Calculated properties

Sn2SSe (space group Pmc21), sheet, 2 layers by DFT-LDA → calculated band gap Eg 0.9 eV
2H-WSSe by DFT-LDA → calculated band gap Eg 0.9 eV; vs measured: WSSe (P3m1): optical gap 1.89 eV (film, 1 layer, 4 K, reflectance contrast and photoluminescence)
Ga₂AlP₂Sb (space group #156), (11-20) facet, t_film = 4.1 Å by HSE06 hybrid DFT → calculated band gap Eg 2.5 eV
alpha-MgH2 (space group P42/mnm), (100) surface, 11.2 Å film by DFT (PBEsol) → calculated band gap Eg 3.1 eV
rock-salt LiCl (space group Fm-3m), (110) surface, 8.9 Å film by DFT (PBE) → calculated band gap Eg 5.0 eV; vs measured: bulk LiCl (NaCl structure, Fm-3m): band gap 9.5 eV (approximate value)
Pt₄Ni₂Si₃ (space group #38) by r2SCAN meta-GGA → calculated band gap Eg 0.0 eV
GaAl₄BAs₆ (space group #8) by HSE06@PBE → calculated band gap Eg 0.9 eV
Bi2In2As3Br3 (space group Cm), sheet, 3 layers by DFT-LDA → calculated band gap Eg 0.0 eV
InGaSb2 (space group P3m1), (11-20) surface, 4.5 Å film by DFT (PBEsol) → calculated band gap Eg 1.2 eV; vs measured: bulk Ga0.5In0.5Sb (alloy, F-43m): band gap 0.43 eV
Cd6Te4SSe (space group Cm) by DFT (PBEsol) → calculated band gap Eg 0.5 eV
CoNiAl₂ (space group #4) by r2SCAN+rVV10 → calculated band gap Eg 0.0 eV
bulk Janus 3R-MoSSe, freestanding sheet, 3 layers thick by HSE06 hybrid DFT → calculated band gap Eg 0.5 eV; vs measured: MoSSe (P3m1): optical gap 1.78 eV (film, 1 layer, 0 K, photoluminescence of the neutral exciton)
ordered CsBr₀.₂₅Cl₀.₇₅ (space group #229) by HSE06@PBE → calculated band gap Eg 6.3 eV
NiCu2 (space group Fm-3m) by HSE06 hybrid DFT → calculated band gap Eg 0.0 eV
CoRuAl₂ (space group #123), (1 1 0) facet, t_film = 10.3 Å by DFT (PBEsol) → calculated band gap Eg 0.0 eV
Pd2Au3 (space group C2/m) by LDA (VWN) → calculated band gap Eg 0.0 eV
wurtzite magnesium telluride (space group #186) by r2SCAN meta-GGA → calculated band gap Eg 3.2 eV; vs measured: band gap 3.49 eV (β, wurtzite, direct)
ZrGeTe (space group P4/nmm), (100) surface, 11.6 Å film by HSE06 hybrid DFT → calculated band gap Eg 0.2 eV; vs measured: bulk ZrGeTe (tetragonal ZrSiS-type (PbFCl-type), P4/nmm): band gap 0 eV (metallic, no gap)
In4Te3S, sheet by DFT (PBE) → calculated band gap Eg 1.2 eV
Al₂InGaP₄ (space group #111) by PBE+D3 → calculated band gap Eg 1.5 eV
GeBiSbTe₄ (space group #160), freestanding sheet, 1 layer thick by r2SCAN+rVV10 → calculated band gap Eg 0.6 eV; vs measured: bulk GeBiSbTe4 (trigonal, R-3m): band gap 0.2 eV
orthorhombic magnesium germanium nitride (space group #33), (1 0 0) facet, t_film = 13.7 Å by PBE0@PBE → calculated band gap Eg 3.4 eV; vs measured: MgGeN2 (Pna21): band gap 4.28 eV (film, optical transmittance)
ordered Sn₀.₁₂₅Si₀.₁₈₇₅Ge₀.₆₈₇₅ (space group #6) by PBEsol+SOC → calculated band gap Eg 0.0 eV
Ga₂NAs (space group #160), (11-20) facet, t_film = 7.1 Å by DFT (PBEsol) → calculated band gap Eg 0.5 eV
MnP-type palladium monosilicide (space group #62), (0 1 0) facet, t_film = 8.7 Å by DFT (PBEsol) → calculated band gap Eg 0.0 eV; vs measured: bulk PdSi (B31, Pnma): band gap 0 eV (a metal, no gap)
Al2PAs (space group R3m), (11-20) surface, 7.9 Å film by r2SCAN meta-GGA → calculated band gap Eg 1.6 eV
Sc₂TiSiO₇ (space group #8), (0 1 0) facet, t_film = 13.0 Å by HSE06 hybrid DFT → calculated band gap Eg 5.6 eV
MnP-type nickel monogermanide, (1 0 0) facet, t_film = 7.9 Å by DFT-LDA → calculated band gap Eg 0.0 eV
cadmium dichloride (CdCl₂) (space group #58), (0 0 1) facet, t_film = 7.8 Å by HSE06 hybrid DFT → calculated band gap Eg 4.1 eV; vs measured: bulk CdCl2 (R-3m): band gap 6.4 eV (single crystal, near-normal-incidence reflectance)
ordered Mg₀.₅Zn₀.₅O (space group #166), (11-20) facet, t_film = 9.0 Å by PBE0@PBE → calculated band gap Eg 3.6 eV; vs measured: Mg0.5Zn0.5O (alloy): band gap 4.5 eV (film)
BiSbSeTe₂ (space group #160) by DFT (PBE) → calculated band gap Eg 0.2 eV
ZrMo₂N₃ (space group #36), (0 1 0) facet, t_film = 22.5 Å by DFT (PBEsol) → calculated band gap Eg 0.0 eV